[DFT-PBEsol] BePbSn2Te4 (P2/m, monoclinic) (remark: without LO-TO splitting): highest optical phonon frequency at Γ = 176 cm-1
[DFT (r2SCAN)] In2AlSbAs2 (P3m1, trigonal) (remark: without LO-TO splitting): highest optical phonon frequency at Γ = 348 cm-1
[DFT (r2SCAN)] famatinite Cu3SbS4 (I-42m), +2.4% biaxial strain in the (100) plane, other dimensions held (remark: without LO-TO splitting): highest optical phonon frequency at Γ = 291 cm-1 [experiment: Cu3SbS4 (I-42m): highest zone-centre phonon 344 cm⁻¹ (film, Raman)]
[DFT (r2SCAN)] Sr6SnO8 (Fm-3m, cubic) (remark: without LO-TO splitting): highest optical phonon frequency at Γ = 505 cm-1
[PET-MAD-S 1.6 (machine-learned potential)] Pb3CdS2Se2 (R3m, rhombohedral), +2.4% shear, axes [11-20] and [1-100] (remark: without LO-TO splitting): highest optical phonon frequency at Γ = 241 cm-1
[r2SCAN+D3(BJ)] tin disulfide (SnS2) (Fd-3m, cubic), +5.4% shear, axes [001] and [110] (remark: without LO-TO splitting): highest optical phonon frequency at Γ = 334 cm-1 [experiment: unstrained SnS2 (P-3m1): highest zone-centre phonon 339 cm⁻¹ (single crystal, room-temperature far-infrared reflectivity)]
[bond-order (force field)] Cd3Se2Te (P3m1, trigonal) (remark: without LO-TO splitting): highest optical phonon frequency at Γ = 219 cm-1
[DFT (r2SCAN)] K2MgH3F (Immm, orthorhombic) (remark: without LO-TO splitting): highest optical phonon frequency at Γ = 1225 cm-1
[HSE03] VNbSiGe (Pmm2) (remark: without LO-TO splitting): highest optical phonon frequency at Γ = 365 cm-1
[DFT-PBEsol] MgCu2SiTe3Se (Cm, monoclinic) (remark: without LO-TO splitting): highest optical phonon frequency at Γ = 366 cm-1
[DFT-PBEsol] ruthenium tetraphosphide (RuP4) (P2_1/c, monoclinic), using the CdP4 cell parameters (remark: without LO-TO splitting): highest optical phonon frequency at Γ = 371 cm-1
[MACE-MPA-0 (machine-learned potential)] ZrIr2Ga (P4/mmm, tetragonal) (remark: without LO-TO splitting): highest optical phonon frequency at Γ = 206 cm-1
[DFT-PBEsol] In6AlP7 (I-4m2, tetragonal) (remark: without LO-TO splitting): highest optical phonon frequency at Γ = 405 cm-1
[DFT (r2SCAN)] Nb2Pt (I4/mcm), at 9 GPa (remark: without LO-TO splitting): highest optical phonon frequency at Γ = 283 cm-1
[rVV10] In3GaSe4 (R3m), +3% biaxial strain in the (0001) plane, other dimensions held (remark: without LO-TO splitting): highest optical phonon frequency at Γ = 226 cm-1
[DFT-PBEsol] Sr2ScTaO6 (R-3, rhombohedral) (remark: without LO-TO splitting): highest optical phonon frequency at Γ = 826 cm-1
[PET-OMAD-S (machine-learned potential)] Sr2AgCuS4 (C2/m, monoclinic) (remark: without LO-TO splitting): highest optical phonon frequency at Γ = 339 cm-1
[rev-vdW-DF2] CdI2-type silicon disulfide (P-3m1, trigonal), +1.5% axial strain in the [11-20] direction (remark: without LO-TO splitting): highest optical phonon frequency at Γ = 552 cm-1 [experiment: unstrained SiS2 (bulk chain structure of edge-sharing tetrahedra, Ibam): highest zone-centre phonon 630 cm⁻¹ (Raman)]
[DFT-PBEsol] Ca3GeN3 (R-3) (remark: without LO-TO splitting): highest optical phonon frequency at Γ = 639 cm-1
[r2SCAN+D3(BJ)-ATM] Mg3ZnTe4 (P-43m, cubic) (remark: without LO-TO splitting): highest optical phonon frequency at Γ = 280 cm-1
[PET-OMAD-S (machine-learned potential)] cubic perovskite BaNbO3 (Pm-3m), at 10 GPa (remark: without LO-TO splitting): highest optical phonon frequency at Γ = 601 cm-1
[hybrid DFT (HSE06)] La2AlPb (Amm2, orthorhombic) (remark: without LO-TO splitting): highest optical phonon frequency at Γ = 230 cm-1
[DFT (r2SCAN)] Ga4AlAs5 (I-4m2, tetragonal) (remark: without LO-TO splitting): highest optical phonon frequency at Γ = 386 cm-1
[DFT (r2SCAN)] sodium zinc arsenate (NaZnAsO4) (I-4, tetragonal), -2% axial strain in the [100] direction (remark: without LO-TO splitting): highest optical phonon frequency at Γ = 841 cm-1